According to DFT-r2SCAN, Hf1 O6 Sn1 Sr2 (No. 87) has a volume of 13 Å³ per atom.
At the GFN1-xTB (tight binding) level, ordered Sn0.625Si0.375 (No. 156) (-1.5% biaxial strain parallel to (0001)) shows a volume of 29 Å³ per atom.
According to DFT (LDA), MgAl (P2/m) (-0.5% uniaxial strain along [001]) has a volume of 19 Å³ per atom.
According to DFT-PBEsol, ordered Ge0.5Si0.5O2 (No. 4) (+0.8% biaxial strain parallel to (001)) has a volume of 15 Å³ per atom.
At the PET-OMAD-S (machine-learned potential) level, Se5 Ta1 V1 (No. 107) (P = 1.5 GPa) shows a volume of 35 Å³ per atom.
At the MACE-MPA-0 (machine-learned potential) level, Ag2 Li1 (No. 227) (+2% biaxial strain parallel to (001)) shows a volume of 21 Å³ per atom.
According to DFT-PBEsol, Al4 As5 Ga4 P3 (No. 6) has a volume of 22 Å³ per atom.
According to DFT-r2SCAN, C2 Si1 Ti1 (No. 156) (uniaxial strain ∥ [1-100]: +3%) has a volume of 12 Å³ per atom.
At the DFT-PBE level, rock-salt SnS (Fm-3m) shows a volume of 25 Å³ per atom. As measured, it has a volume of 24.39 Å³/atom (diffraction).
At the GFN1-xTB (tight binding) level, anatase TiO2 (+3% biaxial strain parallel to (100)) shows a volume of 10 Å³ per atom. In experiments on unstrained TiO2 (I41/amd), the volume is 11.37 Å³/atom (298 K, diffraction).
According to PET-OMat-S (machine-learned potential), AlIn3N2As2 (Pm) has a volume of 20 Å³ per atom.
According to DFT-PBEsol, Al4PSb3 (Pmm2) has a volume of 27 Å³ per atom.
At the AM05 level, B1 In1 N2 (No. 160) (P = 5 GPa) shows a volume of 10 Å³ per atom.
At the PET-OMAD-S (machine-learned potential) level, CsCl-type ZrRu (P = 5 GPa) shows a volume of 16 Å³ per atom. When ZrRu (Pm-3m) at ambient pressure is measured, the volume is 17.16 Å³/atom (diffraction).
According to MACE-MPA-0 (machine-learned potential), Pt2Si3 (P63/mmc) (-1.6% biaxial strain in the (0001) plane) has a volume of 16 Å³ per atom.
According to DFT-PBE, Ba2 Hf1 O6 Zr1 (No. 225) (uniaxial strain ∥ [110]: +1.5%) has a volume of 15 Å³ per atom.
According to MACE-MPA-0 (machine-learned potential), B2 O5 Pb2 (No. 2) has a volume of 15 Å³ per atom.
According to PET-OMat-S (machine-learned potential), Ni1 Pt1 Si4 Ti2 (No. 6) (+1% biaxial strain parallel to (001)) has a volume of 15 Å³ per atom.
At the PET-OMAD-S (machine-learned potential) level, Ge3Si3N8 (Imm2) (+2.25% uniaxial strain along [100]) shows a volume of 9 Å³ per atom.
According to EAM (force field), AlCu (R-3m) (remark: doubtful: it relaxed to a cell whose proportions differ from the given one's by over 8%) has a volume of 14 Å³ per atom. Experimentally, AlCu (C2/m) has a volume of 14.03 Å³/atom (diffraction).
According to DFT (LDA), HfZn2Al (P4/mmm) has a volume of 15 Å³ per atom.
According to DFT-PBEsol, anti-CdI2-type Ti2O (P-3m1) has a volume of 12 Å³ per atom.
According to DFT-PBE, NbWTi2O8 (Imm2) has a volume of 11 Å³ per atom.
According to PBE+D3(BJ), Mo3 Re1 S4 Se4 (No. 156) (-0.75% biaxial strain parallel to (0001)) has a volume of 18 Å³ per atom.
According to MACE-MPA-0 (machine-learned potential), TiVO4 (Pnc2) has a volume of 10 Å³ per atom.
According to SevenNet-l3i5+D3(BJ) (machine-learned potential), low quartz (SiO2) has a volume of 13 Å³ per atom. When SiO2 (P3221) is measured, the volume is 13.03 Å³/atom (diffraction).
According to PET-OMat-S (machine-learned potential), Al13 Co2 Sn1 (No. 38) has a volume of 16 Å³ per atom.
According to RPBE, 4H-Ge (+2.4% biaxial strain parallel to (0001)) has a volume of 26 Å³ per atom. In experiments on unstrained Ge (Fd-3m), the volume is 22.64 Å³/atom (298 K, diffraction).
According to PBE+D3, Sn2S3Se (Cm) (-0.75% biaxial strain in the (100) plane) has a volume of 24 Å³ per atom.
According to DFT-PBE, cubic PbTiO3 (Pm-3m) (at 12 GPa) has a volume of 12 Å³ per atom. Experimentally, PbTiO3 (P4mm) at ambient pressure has a volume of 12.66 Å³/atom (90 K, diffraction).
According to MACE-MPA-0 (machine-learned potential), Nb1 Se5 Ta1 (No. 107) has a volume of 41 Å³ per atom.
At the SevenNet-l3i5 (machine-learned potential) level, Ga1 N2 Y1 (No. 156) shows a volume of 15 Å³ per atom.